1. LiIn in Fd-3m: LAK average volume per atom 21.2 Å³ per atom; vs measured: volume = 19.53 Å³/atom (diffraction)
2. TmFeO3 in Pnma: HSE06+D3 (remark: 4f moments left out) Fe spin moment 3.96 μB